According to r²SCAN+U, a (201̄)-oriented surface of Cs₂CrO₄ in C2/m, No. 12 (non-spin-polarized) has a surface energy σ of 0.17 J/m².
At the r²SCAN+rVV10 level, LiCdAlTe₃ in C222₁, No. 20 shows an E_f of -0.72 eV atom⁻¹.
At the r²SCANh level, Na₂BaSr₆Si₂S₇ in P2₁/m, No. 11 shows a volume per atom of 27.5 Å³/atom.
According to r2SCAN, a (112̄0)-oriented surface of ZrPb₂ in P6₂22, No. 180 (remark: perhaps lowered by a distortion) has a surface energy σ of 0.87 J/m².
According to r2SCAN, Pb2SiO5 in C2/c has a volume per atom of 14.0 Å³/atom.
At the r2SCAN level, CrTiO5 in Cc shows an E_f of -2.36 eV atom⁻¹.
According to r2SCAN, Ni48Si12CAs4 in R-3m (no spin) has a volumetric mass density of 8.37 g/cm³, a cohesive energy (E_coh) of 4.91 eV atom⁻¹ and an electronic density of states at the Fermi level N(EF) of 0.478 per eV per atom.
According to r²SCAN+rVV10, a (011̄4)-oriented surface of Zn₂ScTe₄ in P3̄m1, No. 164 has a surface energy σ of 0.26 J/m².
At the r2SCAN level, CdS₂ in Pnnm, No. 58 shows a volume per atom of 21.8 Å³/atom.
According to r2SCAN, Cd3ZnO4 in Pmn21 has a computed bandgap of 0.00 eV. Experimentally, Cd3ZnO4 (alloy, Fm-3m) has an optical gap of 2.8 eV.
According to PBEsol, the (221) surface of L12 HfAl3 in Pm-3m has a vacuum work function of 4.23 eV.
According to r2SCAN, the (110) surface of LiAgAl6 in Fm-3m has a vacuum work function of 3.99 eV.
At the r2SCAN level, a (101̄)-oriented surface of Li₁₀BaLa₄Al₄SiO₂₀ in Cm, No. 8 shows a surface energy σ of 1.24 J/m².
According to the study of doping limits (r²SCAN+rVV10, against HSE06's band edges), Ba₂CuH₅ in Ama2, No. 40 has an EC − EF at the n-type doping limit of 0.49 eV.
At the r2SCAN level, BeSi₁₂N₁₆ in P1, No. 1 shows a net magnetization of 0.00 μ_B/atom.
According to HSE06 with spin-orbit coupling where it matters, averaged at 300 K, over all directions, GaAlAs₂ in Pna2₁, No. 33 (carriers: holes) has an avg. mh* at the HSE06 level of 0.50 m_e.